Computed values

crystal & symmetry & case & functional & remark & result & lab value \\
\hline
cubic Ti2MoAu & Fm-3m, cubic & (110) facet, 4.5 Å thick film & PBEsol & - & γ_surf 2.09 J/m2 & - \\
orthorhombic ScNiZn4 & Pmma, orthorhombic & point defect W_Sc, 1 out of 4 & PBEsol & - & D(E) averaged from about 0.4 eV below to about 0.4 eV above EF 0.443 states/eV per atom & - \\
hexagonal Mg6La2Ge3 & P-62m, hexagonal & (10-10) facet, 7.1 Å thick film & PBEsol & doubtful & D(E) averaged from about 0.2 eV below to about 0.2 eV above EF 0.376 states/eV per atom & - \\
monoclinic ZrS3 & P2_1/m, monoclinic & - & HSE06+D3(BJ) & - & calculated largest Eg near the Fermi energy 1.964 eV; calculated gap between the highest occupied and lowest unoccupied levels 1.964 eV & band gap = 1.91 eV \\
triclinic ordered ZrMo1.5W0.5O8 & P1, triclinic & - & HSE06 & - & median of the energy distribution of optical transitions 8.393 eV & - \\
orthorhombic BaSn2O3 & Pca2_1, orthorhombic & - & SevenNet-0 (machine-learned potential) & doubtful: it relaxed to a cell whose proportions differ from the given one's by over 8% & formation energy -1.86 eV/atom & - \\
tetragonal AgIn5S4Se4 & P-42m, tetragonal & point defect V_In^{0} (next to 4 S), supercell size: 28 atoms, reference: pure elements & r2SCAN & - & ΔEf 4.29 eV & - \\
Ca4BiTe2I & I4/mmm & (100) surface, 12.7 Å film & PET-MAD-S 1.6 (machine-learned potential) & - & γ_surf 0.33 J/m2 & - \\